BaRu4Sb12 (Im-3): theory against experiment

Lattice constant a: calculated: r²SCAN 9.379 Å; PBEsol 9.305 Å | measured: 9.315 Å (filled skutterudite); 9.315 Å (powder, X-ray diffraction)
Band gap: calculated: r²SCAN 0.00 eV | measured: 0 eV (filled skutterudite, a metal, no gap)